First-principles data

Compound & Symmetry & experiment & Method & Cell volume per atom [Å³ per atom] \\
\hline
Cu6TaNbTe8 & P-4m2 & - & r2SCAN+rVV10 & 25.7 \\
KPdPuS3 & Cmcm & - & DFT-r2SCAN & 24.1 \\
BiScCl$_{6}$ & C2 & - & r2SCAN+rVV10 & 28.4 \\
Na2YbP2O7 & P-1 & - & DFT-r2SCAN & 13.3 \\
Ca$_{6}$Mg$_{3}$In & P2$_{1}$/m & - & DFT-r2SCAN & 32.5 \\
LaAu$_{3}$ & Fm$\bar{3}$m & - & DFT-r2SCAN & 22.4 \\
CePO$_{4}$ & P2$_{1}$/c & volume 12.48 Å³/atom (diffraction) & r2SCAN+U & 12.6 \\
BaPtZnGe$_{2}$ & I$\bar{4}$m2 & - & DFT-r2SCAN & 21.5 \\
TlMnAlF$_{6}$ & Imma & - & r2SCAN+U & 14.6 \\
Ni$_{14}$GeSi & P4/mmm & - & DFT-r2SCAN & 10.7 \\
Tl$_{5}$S$_{2}$Br & I4/mcm & - & r2SCAN+rVV10 & 28.6 \\
Cs2PaUSe4 & P2/m & - & r2SCAN+rVV10 & 32.7 \\
Zr$_{6}$ON$_{5}$ & C2/m & - & DFT-r2SCAN & 12.1 \\
BaCu2Ga & P63/mmc & - & DFT-r2SCAN & 22.5 \\
Fe$_{2}$PS$_{3}$ & Pm & - & DFT-r2SCAN & 13.6 \\
TiBiSb & Ima2 & - & DFT-r2SCAN & 22.9 \\
C$_{14}$H$_{10}$O$_{6}$S & P2$_{1}$/m & - & r2SCAN+rVV10 & 9.5 \\
Fe$_{2}$(C$_{2}$O$_{4}$)(HPO$_{4}$)$_{2}$·2H$_{2}$O & P$\bar{1}$ & volume 10.45 Å³/atom (293 K, diffraction) & r2SCAN+U+rVV10 & 10.1 \\
Li3La3InSi2 & P-62m & - & DFT-r2SCAN & 25.0 \\
C$_{12}$H$_{15}$Cl$_{2}$O$_{4}$P & P2$_{1}$ & - & r2SCAN+rVV10 & 10.2 \\
CrB-type YCo & - & - & DFT-r2SCAN & 20.9 \\
K$_{2}$BiInS$_{4}$ & P2/m & - & r2SCAN+rVV10 & 25.3 \\
TiPd$_{5}$Zn$_{4}$ & P4/mmm & - & DFT-r2SCAN & 14.2 \\
SrNiAl$_{9}$ & P6$_{3}$/mmc & - & DFT-r2SCAN & 18.0 \\
C17H18O & P-1 & - & r2SCAN+rVV10 & 8.6 \\
Sr4CoIr3O12 & P-1 & - & r2SCAN+U & 12.3 \\
RbRhNpS$_{3}$ & P2$_{1}$/m & - & r2SCAN+rVV10 & 26.1 \\
Zr$_{2}$RhPd$_{5}$ & Pbam & - & DFT-r2SCAN & 15.8 \\
TlSc(CO$_{3}$)$_{2}$ & C2/c & - & DFT-r2SCAN & 13.2 \\
Hf$_{4}$Fe$_{2}$In$_{3}$Sn$_{2}$ & P2/m & - & DFT-r2SCAN & 20.1 \\
NiCu8Zn3 & Pm & - & DFT-r2SCAN & 11.8 \\
La$_{3}$Ag & P4/mmm & - & DFT-r2SCAN & 32.2 \\